Computed values

r²SCAN run on Tl4PbTe3 [I4/mcm] finished: non-SOC r2SCAN band gap = 0.39 eV; vs measured: band gap = 0.19 eV (tetragonal, single crystal, ellipsometry / UV-vis diffuse reflectance)
r²SCAN run on V4Mn3Ga [Pmmm] finished: color coordinate L* = 75, colour parameter a* = 1, CIE 1976 b* coordinate = -2, CIE 1976 a,b chroma = 2